Calculated properties

Calculations on MgCd7Te8 in F-43m, #216 (start: r²SCAN) with GW (G0W0@r2SCAN) yield a computed band-gap energy of 1.99 eV.
With r2SCAN+rVV10, we obtain for TlTmS2 in R-3m, #166 a formation energy per atom of -1.74 eV/atom.
Calculations on MoSb2O6 in C2/m with r2SCAN+rVV10 yield a cell volume per atom of 13.5 Å³ per atom. Experimentally, MoSb2O6 (P-1) has a volume of 14.04 Å³/atom (diffraction).
With HSE06+D3, we obtain for Sb8Te3S9 in P-1, #2 a computed band-gap energy of 1.34 eV.
Calculations on CdBe2Te3 in Cc, #9 with r2SCAN+rVV10 yield an elastic shear modulus of 29 GPa and a Young's modulus (Y) of 73 GPa.
With HSE06, we obtain for Ag16Ge7SiO24 in P1, #1 a computed band-gap energy of 1.57 eV.
Calculations on olivine-type magnesium thioaluminate with r2SCAN+rVV10 yield a cell volume per atom of 19.0 Å³ per atom. Experimentally, it has a volume of 19.10 Å³/atom (diffraction).
With r2SCAN+rVV10, we obtain for the (132) surface of Ag2HgSnSe4 in I-4, #82 (remark: perhaps lowered by a distortion) a surface energy of 0.46 J/m^2.
With r2SCAN+D4, we obtain for Au2O(SeO3)2 in Pba2 a K0 of 39 GPa.
Calculations on PbBiSe2F in P4/nmm, #129 with HSE06 yield a computed minimum vertical gap between the valence and conduction bands of 1.21 eV and a computed band-gap energy (incl. SOC) of 0.53 eV.
Calculations on Al2TeS2 in I41md, #109 with G0W0@r2SCAN (with r2SCAN's spin-orbit coupling added) yield a smallest direct bandgap in single-shot GW (G₀W₀) with spin–orbit effects of 4.23 eV and a computed difference between the direct and fundamental band gaps (G0W0+SOC) of 0.09 eV.
With r2SCAN, against HSE06's band edges, we obtain for a nitrogen dopant on an oxygen site (N_O) in Al4SnO7 in Pmn21, #31 an energy depth of the deepest N-related level of 2.12 eV and an acceptor level above the VBM of 2.12 eV.
Calculations on chalcopyrite CuBSe2 with HSE06 yield a minimum anti-site pair energy of 2.57 eV.
With HSE06, we obtain for Zn2TeSe in I-42d, #122 a computed band-gap energy of 2.29 eV. Measurements on ZnSe0.5Te0.5 (alloy, F-43m) find a band gap of 2.12 eV.
Calculations on the (0001) surface of InTa2Se4 in P63/mmc, #194 with r2SCAN+rVV10 yield a surface energy of 0.21 J/m^2.
Calculations on interstitial B in BiSbTe3 in R3m with the study of a defect (r2SCAN+rVV10, against HSE06's band edges) yield a defect formation energy (DFE) with EF at the center of the band gap, under defect-favoring growth conditions of 2.31 eV and an interstitial formation energy at mid-gap (elemental reference) of 2.31 eV.